{"formula": "NiCo₃Si₈", "sg": "Pm3̄m, cubic", "xc": "r²SCAN", "net spin moment [Bohr magnetons per atom]": 0.00}
{"formula": "MnAgO₄", "sg": "I4₁/a, tetragonal", "xc": "r²SCAN", "bulk modulus B0 [GPa]": 56}
{"formula": "SiS₂", "sg": "Pna2₁, orthorhombic", "case": "temperature: 300", "xc": "Boltzmann equation in r²SCAN", "r2SCAN direction-averaged lattice thermal conductivity κL at 300 K [W m⁻¹ K⁻¹]": 7.1, "lattice thermal conductivity along the least conductive direction at 300 K (BTE, r2SCAN) [W m⁻¹ K⁻¹]": 5.83, "r2SCAN Boltzmann-transport lattice thermal conductivity anisotropy (highest/lowest direction) at 300 K": 1.43, "average phonon linewidth-to-frequency ratio at 300 K from the Boltzmann transport equation with r2SCAN [%]": 0.87, "proportion of κL due to wave-like phonon tunnelling at 300 K (Boltzmann equation, r2SCAN) [%]": 1.81}
{"formula": "Al₅Bi₂LaS₁₂", "sg": "I4₁/acd, tetragonal", "case": "gap: HSE06, wavelength: 248, period: 100, width: 30, height: 150", "xc": "r²SCAN with the gap of HSE06, with independent particles", "index of refraction of the film at 248 nm": 2.68, "k (film, λ = 248 nm)": 1.90}
{"formula": "Be₂GeS₄", "sg": "Pmn2₁, orthorhombic", "xc": "r²SCAN", "calculated minimum direct band gap [eV]": 2.72}
{"formula": "Ru₃ZrC", "sg": "Pm3̄m, cubic", "xc": "r²SCAN", "ΔHf [eV atom⁻¹]": -0.37}
{"formula": "TaCaN₂", "sg": "R3̄m, rhombohedral", "case": "spin-orbit: if heavy", "xc": "Eliashberg theory (on r²SCAN's linear response, with PBEsol's spin-orbit correction)", "superconducting Tc within the isotropic approximation to Eliashberg theory [K]": 16.4, "Tc (anisotropic Eliashberg, r2SCAN, any SOC correction included) [K]": 16.7, "λ": 1.25, "logarithmic average phonon frequency ω_log in r2SCAN, including any spin-orbit correction [meV]": 17.8, "Sommerfeld coefficient γ (r2SCAN, SOC-corrected where applicable) [mJ/(mol K²)]": 6.49, "defect-free London length λL calculated with r2SCAN, including the spin-orbit correction if any [nm]": 55}
{"formula": "Nb₃Ag₂S₅F", "sg": "P6₃cm, hexagonal", "case": "carriers: both", "xc": "HSE", "smallest HSE06 direct gap between the first and second conduction bands near the band edge (up to 5 eV) [eV]": 0.25, "smallest principal hole effective mass (HSE06) [mₑ]": 0.44, "HSE06-calculated hole mass mh along the highest-mass direction [mₑ]": 7.13, "assured HSE06 hole DOS effective mass [mₑ]": 0.98, "valence band complexity factor Nv*K* from HSE06": 1.9, "assured hole Fermi surface complexity factor (HSE06)": 1.9}
{"formula": "SnTi₆Pb₂Sr₃O₁₈", "sg": "P3m1, trigonal", "xc": "r²SCAN", "ΔHf [eV atom⁻¹]": -2.97}
{"formula": "ScMgPt", "sg": "Cmcm", "xc": "r²SCAN", "cell volume per atom [Å^3/atom]": 18.6}
{"formula": "Pt5P5HS5Cl2", "sg": "Cc", "case": "(510) surface", "xc": "r²SCAN", "surface energy σ [J/m²]": 0.81}
{"formula": "CoGe₂(331) surface", "sg": "Fm3̄m, cubic", "case": "spin polarisation off", "xc": "GGA-PBEsol", "electron work function [eV]": 4.69}
{"formula": "Li8Mg4Hg3ZnP8", "sg": "P-4", "xc": "at 0 K, r²SCAN", "max. clamped EO coefficient rij [pm/V]": 8.23, "n³r^S in the optimum orientation [pm/V]": 213.4, "maximum ratio of clamped n³r to the dielectric constant in the field direction [pm/V]": 12.30}
{"formula": "AuS", "sg": "Cccm, orthorhombic", "xc": "r²SCAN", "ρ_calc [g/cm^3]": 6.47, "formation energy ΔEcp relative to the most competing phases [meV/atom]": 51, "cohesive energy [eV atom⁻¹]": 3.26}
{"formula": "Bi₂Y₃Ca₃Se₄(011̄4) surface", "sg": "P3̄m1, trigonal", "xc": "r²SCAN+rVV10", "electron work function [eV]": 2.90}
{"formula": "Th₂CO₂", "sg": "P3̄m1, trigonal", "case": "carriers: both", "xc": "PBEsol, with the gap widened to HSE06's", "electronic part of the relative permittivity after widening the bandgap to that of HSE06": 7.6, "ε_static (Eg widened to the HSE06 value)": 54.2}
{"formula": "anatase-type ZrO₂", "xc": "r²SCAN", "calculated minimum direct band gap [eV]": 4.70, "experiment": "ZrO2 (monoclinic, P21/c): smallest direct gap 5.3 eV (electron energy loss spectroscopy)"}
{"formula": "ordered Cd₀.₅Zn₀.₅Te", "sg": "R3m, rhombohedral", "case": "temperature: 600, bands: hse06, carriers: holes, doping: 19", "xc": "AMSET without the carriers' screening of phonons (r²SCAN's bands fitted to HSE06's, with spin-orbit coupling)", "thermoelectric power from AMSET for 10¹⁹ holes/cm³ at 600 K [μV/K]": 351, "AMSET power factor S²σ at optimal hole doping at 600 K [μW/(cm K²)]": 11.5, "AMSET best-axis power factor S²σ at optimal hole doping at 600 K [μW/(cm K²)]": 12.8, "ratio of the maximum p-type power factor along the best axis to the worst-axis power factor at the same carrier concentration (AMSET, 600 K)": 1.4, "ZT_max (p-type, T = 600 K, κph assumed)": 0.44}
{"formula": "elpasolite FeKCs₂F₆(111) surface", "xc": "r²SCAN", "surface energy σ [J/m²]": 0.38}
{"formula": "Mg₆B₁₄O₂₅NI", "sg": "F23, cubic", "case": "spin polarisation off", "xc": "r²SCAN+U", "cell volume per atom [Å^3/atom]": 9.4}
{"formula": "ordered Cd₀.₇₅Zn₀.₂₅Se", "sg": "P4̄3m, cubic", "xc": "r²SCAN+rVV10", "ρ_calc [g/cm^3]": 5.57, "formation energy ΔEcp relative to the most competing phases [meV/atom]": 9, "cohesive energy [eV atom⁻¹]": 2.80}
{"formula": "NaTeO₃", "sg": "R3, rhombohedral", "case": "gap: G0W0", "xc": "the Bethe-Salpeter equation (on r²SCAN's bands)", "S1 exciton binding energy (BSE) [eV]": 0.237, "splitting between the lowest singlet exciton and the first bright exciton [meV]": 0.000, "energy difference ΔE between the first non-dark singlet state and the lowest singlet state [meV]": 0.000, "total oscillator strength of the lowest bright exciton [per nm³]": 2.67, "first bright exciton's oscillator strength in its most strongly absorbed polarisation [per nm³]": 4.0, "E(S1) − E(T1) [meV]": 115.0}
{"formula": "rutile GeO₂", "case": "temperature: 300", "xc": "HSE", "largest principal value of the lattice thermal conductivity tensor at 300 K (HSE06, phonon BTE) [W m⁻¹ K⁻¹]": 62.85, "mean phonon thermal conductivity κph at 300 K for isotopically pure material (Boltzmann transport, HSE06) [W m⁻¹ K⁻¹]": 48.95, "relative contribution of four-phonon processes to the scattering of heat-carrying modes at 300 K, from the Boltzmann transport equation with HSE06 [%]": 2.5, "cutoff MFP giving half of the total lattice thermal conductivity at 300 K by the BTE with the HSE06 hybrid functional [nm]": 64.0, "a-axis lattice thermal conductivity at 300 K (BTE, HSE06) [W m⁻¹ K⁻¹]": 38.29, "κ_lat along the b axis at 300 K from the phonon Boltzmann equation in HSE06 [W m⁻¹ K⁻¹]": 38.29, "experiment": "GeO2 (P42/mnm): thermal conductivity 52.9 W/(m K) (film, 1100 nm, along c, 300 K, time-domain thermoreflectance)"}
{"formula": "CsKAs", "sg": "P4/mbm", "xc": "r²SCAN+rVV10", "ΔHf [eV atom⁻¹]": -0.44}